DFT results

| compound | space group | case | theory | volume per atom [Å³ per atom] | experiment |
|---|---|---|---|---|---|
| YGaN₂ (yttrium gallium nitride) | P4̄m2 | -0.5% uniaxial deformation along [100] | PET-OMAD-S (machine-learned potential) | 14 | - |
| ordered Sn₀.₄Ge₀.₆ | Imm2 | - | SOGGA11 | 27 | - |
| La-Y-Bi compound LaYBi₂ | R3̄m | - | r²SCAN+SOC | 34 | - |
| Gd2Ru3Pt | R-3m | - | PBEsol | 18 | - |
| Br₃CdCl₃RbSb | P1 | - | PBEsol | 35 | - |
| V5Ni | P2/m | - | r²SCAN+rVV10 | 13 | - |
| LaAuTe₂ (lanthanum gold telluride) | Pnnm | - | HSE06 | 35 | - |
| RbLiPtF₆ (rubidium lithium platinum fluoride) | P312 | - | SevenNet-0 (machine-learned potential) | 17 | - |
| V-Au compound VAu₄ | I4/mmm | +1.5% (001) biaxial strain | HSE06 | 17 | - |
| AsGa₂In₂P₂Sb | P2 | - | optB88-vdW | 27 | - |
| YOI | R-3m | - | rVV10 | 24 | - |
| RuPd₂PtGe₂ (ruthenium palladium platinum germanide) | P4̄m2 | - | r2SCAN | 16 | - |
| Hf-Co-Zn compound HfCoZn | Cmcm | - | HSE06 | 15 | - |
| Ta-Nb-Al compound TaNb₂Al₉ | Fmmm | - | r²SCAN+SOC | 16 | - |
| PbInFeF6 | P3m1 | - | PBEsol | 15 | - |
| Cu₄K₄S₃Se | Imm2 | +1.2% (010) biaxial strain | HSE06 | 23 | - |
| AsIn₆N₂P₂Sb | P1 | - | r2SCAN | 23 | - |
| Hf3Si2 | P4/mbm | -0.5% biaxial strain in the (001) plane | PET-OMat-S (machine-learned potential) | 18 | - |
| AsCaNPt | P4/nmm | - | LDA | 16 | - |
| NiCN₂ (nickel carbodiimide) | P6̄m2 | at p = 8 GPa | r2SCAN | 9 | NiCN2 (P63/mmc) at ambient pressure: volume = 9.98 Å³/atom (293 K, diffraction) |
| NaSr₂LaSe₄ (sodium strontium lanthanum selenide) | P2/m | - | HSE06 | 30 | - |
| Sc2N | R-3m | - | SCAN+rVV10 | 16 | - |
| Zr-Ir-Cu-In compound ZrIrCuIn | F4̄3m | - | HSE06 | 17 | - |
| Ge₃MoSiTi | C2 | - | r2SCAN | 15 | - |
| SbTeY₂ | R3̄m | - | SCAN | 29 | - |
| AgZnInSe₃ (silver zinc indium selenide) | P1 | - | PET-OMAD-S (machine-learned potential) | 26 | - |
| CoIrSi₄ (cobalt iridium silicide) | R3̄m | - | PET-OMat-S (machine-learned potential) | 14 | - |
| Ta-Nb-Mo compound Ta₂NbMo₃ | R3̄m | - | PBEsol | 17 | - |
| W-Al compound WAl₂ | Cmcm | - | PBEsol | 15 | - |
| C₆Si₅Zr | R3 | - | GFN1-xTB (tight binding) | 12 | - |
| PbCd2Te3 | Pmn21 | - | HSE06 | 39 | - |
| LiNOZr | P6̄m2 | - | PET-MAD-S 1.6 (machine-learned potential) | 12 | - |